Simulation summary

2H-tin(IV) sulfide, two-dimensional crystal, 2 layers thick
functional: revPBE+D3(BJ)
calculated band gap: 1.4 eV
experimental value: SnS2 (P-3m1): band gap 2.27 eV (monolayer)

tetragonal ScAlN₂ (110) in P4/mmm, tetragonal, slab thickness = 6.4 Å
functional: r2SCAN
calculated band gap: 1.7 eV

orthorhombic PdNiSi₂ (110) in Pmm2, orthorhombic, slab thickness = 4.6 Å
functional: PBEsol
calculated band gap: 0.0 eV

tetragonal MnFeNi₂ (100) in I-4m2, tetragonal, slab thickness = 7.1 Å
functional: LDA
calculated band gap: 0.0 eV

trigonal Al₂PbGeI₂ in P3m1, trigonal, two-dimensional crystal, 2 layers thick
functional: LDA (VWN)
calculated band gap: 0.0 eV

monoclinic Ga₂AlPAs₂ in C2, monoclinic
functional: HSE06@PBE
calculated band gap: 2.1 eV

orthorhombic Mg₂ZnO₃ (001) in Immm, orthorhombic, slab thickness = 4.5 Å
functional: HSE06
calculated band gap: 1.7 eV

tetragonal Pb₂SSe (100) in P4/nmm, tetragonal, slab thickness = 8.6 Å
functional: PBE
calculated band gap: 1.0 eV
experimental value: bulk PbS0.5Se0.5 (alloy, Fm-3m): band gap 0.33 eV (300 K)